First-principles data

Within r²SCAN+rVV10, orthorhombic GaFeMn₄ (space group #71) is found to have a volumetric mass density of 7.30 g cm⁻³, an energy relative to competing phases of 40 meV atom⁻¹, a cohesive energy of the solid of 3.72 eV per atom and a total density of states (TDOS) at EF of 0.54 per eV per atom. Within r2SCAN meta-GGA, orthorhombic VPaO₅ (space group #57) is found to have a volumetric mass density of 6.38 g cm⁻³, an energy relative to competing phases of -28 meV atom⁻¹ and a cohesive energy of the solid of 6.80 eV per atom. Within HSE06, as a correction to r²SCAN+rVV10, an ilmenite-type KSbO₃(0001) slab is found to have an IP (HSE06) of 4.93 eV and an E_vac − E_CBM (HSE06, most stable face) of 0.25 eV. Within r2SCAN meta-GGA, an orthorhombic Cd₄PdSr(111) slab (space group #51) is found to have a surface energy of 0.77 J m⁻². Within r2SCAN meta-GGA, the (111) surface of MnIr3Al4 (space group Pmmm) is found to have a surface energy of 1.86 J m⁻². Within r2SCAN meta-GGA, a neutral vacancy on the O sublattice in orthorhombic Ag₂GeO₃ (space group #19) (O-rich) is found to have an E_form of 2.12 eV. hexagonal Ru₃YSi₂ (space group #191) was studied in r2SCAN meta-GGA, where its modulus of rigidity (G) equals 91 GPa and its modulus of elasticity in tension equals 236 GPa. Within r²SCAN+rVV10, Bi3B5O12 (space group Pnma) is found to have a volume of 11.6 Å3/atom. As measured, it has a volume of 11.72 Å³/atom (diffraction). hexagonal Bi₂Ca₃Sb (space group #193) was studied in r²SCAN+rVV10, where its volumetric mass density equals 5.45 g cm⁻³, its energy relative to competing phases equals 11 meV atom⁻¹, its cohesive energy of the solid equals 3.41 eV per atom and its total density of states (TDOS) at EF equals 0.27 per eV per atom. Within r2SCAN meta-GGA, an orthorhombic AlMn₅Ti₆(001) slab (space group #71) is found to have a ΔE_H* (r2SCAN) of -0.941 eV, a r²SCAN adsorption energy of CO of -2.68 eV and an E_ads(H) − E_ads(CO) (r²SCAN) of 1.74 eV. Within HSE06 hybrid DFT, monoclinic BiLaCaSrO₆ (space group #7) is found to have a calculated smallest valence-to-conduction band separation at the same k-point of 4.33 eV, a calculated E_gap with SO coupling of 4.10 eV, a volumetric mass density of 6.41 g cm⁻³ and an energy relative to competing phases of -22 meV atom⁻¹. Within r²SCAN+rVV10, Sc3Ni2Si3 (space group Cmcm) is found to have a ΔEf of -0.91 eV per atom. cubic Si₅₃Sb (space group #216) was studied in HSE06 hybrid DFT, where its volumetric mass density equals 2.44 g cm⁻³ and its energy relative to competing phases equals 23 meV atom⁻¹. orthorhombic Fe₂Sr₂O₅ (space group #69) was studied in r²SCANh, where its magnetic moment per atom equals 0.00 μB/atom. cubic TiS₂ was studied in r2SCAN meta-GGA, where its B0 equals 54 GPa. When TiS2 (P-3m1) is measured, the bulk modulus is 45.9 GPa (by x-ray diffraction under pressure). (NH3OH)2C4O4N10·H2O (space group P-1) was studied in r²SCAN+rVV10, where its modulus of rigidity (G) equals 9 GPa and its modulus of elasticity in tension equals 24 GPa.